Simulation summary

Q: What does PBEsol give for Mg3Zn3S2Se4 in P-4m2 (1 + 1 superlattice)?
A: The E<sub>form</sub> is -1.0 eV per atom.

Task: estimate the PBE result for KRbCl<sub>2</sub> in #123 ((3,3) superlattice).
Answer: calculated energy gap 4.8 eV

Q: What does PET-OMat-S (machine-learned potential) give for Ni4SiGe3 in Pm?
A: The E<sub>form</sub> is -0.3 eV per atom.

Q: What does PBE+D3(BJ) give for an atomically thin sheet of Cr<sub>2</sub>S<sub>2</sub>Se (bilayer, 0° twist, S over deeper-lying S)?
A: The lattice constant a is 3.403 angstrom, the average nearest-neighbor distance is 2.247 angstrom, the thickness between the outermost atoms is 16.17 angstrom and the center-to-center interlayer distance is 9.457 angstrom.

Q: What does PBEsol give for PtPdTe<sub>2</sub>Se<sub>2</sub> in #156 ((1,1) superlattice)?
A: The crystallographic density D<sub>x</sub> is 9.151 g/cm^3, the average nearest-neighbor distance is 2.598 angstrom, the lattice constant a is 3.909 angstrom, the unit-cell edge length c is 9.798 angstrom, the average distance between Pd and its 6 nearest neighbours is 2.608 angstrom and the average distance between Pt and its 6 nearest neighbours is 2.613 angstrom.

Task: estimate the revPBE+D3 result for a sheet of SnS2 (two layers, parallel, S over a deeper S).
Answer: valence band maximum below the vacuum level 6.6 eV

Q: What does LDA give for Ti<sub>2</sub>ZrHfSi<sub>2</sub>Ge<sub>2</sub> in #6 ((1,1) superlattice)?
A: The D(E) averaged from about 0.4 eV below to about 0.4 eV above E<sub>F</sub> is 0.364 states/eV per atom.

Q: What does MACE-MPA-0 (machine-learned potential) give for Sr2TaSnO6 in P4/mmm?
A: The volume is 14 Å^3/atom.

Task: estimate the LDA result for NiRuGeSi in #6.
Answer: D(E) averaged from about 0.4 eV below to about 0.4 eV above E<sub>F</sub> 0.363 states/eV per atom

Task: estimate the HSE06 result for an atomically thin sheet of SbBiSeTe<sub>2</sub> (double layer, interlayer rotation 180°, Te–Te eclipsed across the interface) (remark: doubtful).
Answer: EA 4.2 eV

Task: estimate the PBE result for YTaO4 in I-4m2 (remark: doubtful).
Answer: directional harmonic mean hole mass ⟨1/m<sub>h</sub>*⟩⁻¹ 2.916 m0

Q: What does PBE+D3(BJ) give for an atomically thin sheet of GaTe (bilayer, 180° twist, Te above a hollow site)?
A: The valence band maximum below the vacuum level is 4.8 eV.

Q: What does LDA give for Cd<sub>2</sub>EuSbAs in #156 ((1,1) superlattice)?
A: The total magnetic moment per atom is 1.4 μB/atom.

Task: estimate the HSE06@PBE result for an atomically thin sheet of MoSe<sub>2</sub> (2L, parallel orientation, Se eclipsing Se).
Answer: valence band maximum below the vacuum level 5.4 eV

Q: What does MEAM (force field) give for face-centered cubic Pd?
A: The volume is 15 Å^3/atom.
When Pd (Fm-3m) is measured, the volume is 14.71 Å³/atom (diffraction).

Task: estimate the LAK result for an atomically thin sheet of GaSe (2L, parallel orientation, Se eclipsing Se).
Answer: EA 3.3 eV

Task: estimate the PET-OMat-S (machine-learned potential) result for rock-salt HfC in Fm-3m.
Answer: volume 13 Å^3/atom

Q: What does r²SCAN give for Pb<sub>2</sub>TlKI<sub>6</sub> in #12 ((2,2) superlattice)?
A: The electron effective mass m* is 0.42 m0.

Q: What does MACE-MPA-0 (machine-learned potential) give for SbAlNAs in #156?
A: The stiffness matrix element C44 is 16.61 GPa and the highest Γ-point phonon frequency of the simulation cell is 527.4 1/cm.

Q: What does r²SCAN give for InCuAuAg in #25 ((2,2) superlattice)?
A: The E<sub>form</sub> is 0.0 eV per atom.

Task: estimate the PBEsol result for SnTiSe<sub>4</sub> in #17 ((2,2) superlattice).
Answer: crystallographic density D<sub>x</sub> 4.743 g/cm^3, average nearest-neighbor distance 2.447 angstrom, lattice constant a 5.711 angstrom, unit cell dimension b 10.40 angstrom, unit-cell edge length c 5.687 angstrom and average distance between Sn and its 4 nearest neighbours 2.555 angstrom

Q: What does optB88-vdW give for an atomically thin sheet of Pt<sub>3</sub>Se<sub>4</sub>Te<sub>2</sub> (remark: doubtful: it includes the strain energy of another functional's geometry)?
A: The E<sub>form</sub> is -0.3 eV per atom.

Task: estimate the PBE+D3 result for an atomically thin sheet of BiSbTe<sub>3</sub> (2L, parallel orientation, Te eclipsing Te) (remark: doubtful).
Answer: EA 4.4 eV

Q: What does r²SCAN give for Fe2SbSe in P-6m2?
A: The D(E) averaged from about 0.4 eV below to about 0.4 eV above E<sub>F</sub> is 0.873 states/eV per atom, the spin polarization near the Fermi level is -53.76 % and the largest local magnetic moment (spin contribution) is 2.311 μ_B.